First-principles data

According to PET-OMat-S (machine-learned potential), Mg4Nb2PdAu5 in #139 has a bulk modulus of 107 GPa.
At the GW (G0W0 from r2SCAN) level, In2C3N6 in C2/m (-3% uniaxial strain along [100]) shows a calculated band gap of 3.2 eV.
At the r2SCAN level, Rb2ZnSnTe4 in I-42m shows a mean electron mass of 0.36 electron masses.
According to PBEsol, LaInZnSn in #47 (remark: doubtful) has a mean Fermi velocity of 6.043 10⁵ m/s.
At the PBEsol level, calcium indium oxide (CaIn2O4) in #227 shows a Poisson's ratio (Hill average) of 0.364, a longitudinal speed of sound in a polycrystal of 5.738 km/s, a transverse speed of sound in a polycrystal of 2.650 km/s and an elastic Debye temperature of 366.9 K.
According to r2SCAN, SnGe4O9 in #5 has a mean distance from Ge to its 4 nearest neighbours of 1.783 Å.
At the PBEsol level, Ru2NiAl3 in #123 shows a volume of 13 Å³ per atom.
At the PBEsol level, Ta3Ir4Cu in Pmmm shows a calculated band gap of 0.0 eV.
At the HSE06 level, Ru2AgCu3 in #38 shows an energy of formation of 0.5 eV per atom.
According to r2SCAN, Na2InSbIBr5 in #1 has a volume of 35 Å³ per atom.
According to PET-OMAD-S (machine-learned potential), ordered Hf0.5Ti0.5Zn in #225 (remark: without LO-TO splitting) has a top optical phonon of 223 cm⁻¹.
According to PBEsol, calcium dioxide (CaO2) in #15 (+2% uniaxial strain along [010]) (remark: without LO-TO splitting) has a top optical phonon of 887 cm⁻¹.
At the MS0 level, TiRh3 in #194 (remark: doubtful: it includes the strain energy of another functional's geometry) shows an energy of formation of -0.7 eV per atom.
At the r2SCAN level, ordered Na0.5Li0.5HgI3 in #8 shows a volume of 38 Å³ per atom.
According to HSE06, ZnIn3SbTe4 in #1 (on the lattice of ZnIn3AsTe4) has a calculated smallest direct gap of 1.580 eV.
At the SOGGA level, CaMo2O5 in #11 (remark: doubtful: it includes the strain energy of another functional's geometry) shows an energy of formation of -2.0 eV per atom.
According to PET-MAD-S 1.6 (machine-learned potential), ordered Rb0.5Cs0.5ZnAs0.5P0.5 in #12 has a transverse speed of sound in a polycrystal of 2.397 km/s and an elastic Debye temperature of 259.2 K.
According to PBEsol, KIBr2 in #194 has an elastic constant C44 of -0.11 GPa.
According to r2SCAN, PTeSe in #12 has a density of states within about 0.2 eV of the Fermi level of 0.075 states/eV per atom.
According to PET-OMat-S (machine-learned potential), indium monoantimonide (InSb) has a volume of 36 Å³ per atom. When it is measured, the volume is 33.98 Å³/atom (diffraction).
At the HISS level, MgRh3B in #38 shows a volume of 13 Å³ per atom.
According to PBEsol, ordered Pb2ZnS1.5Se1.5 in #156 (remark: without LO-TO splitting) has a top optical phonon of 292 cm⁻¹.
According to LDA, AgCoSe2 in C2/m has a calculated band gap of 0.0 eV.
At the SevenNet-0 (machine-learned potential) level, Sr3Lu4O9 in #146 shows an energy of formation of -3.3 eV per atom.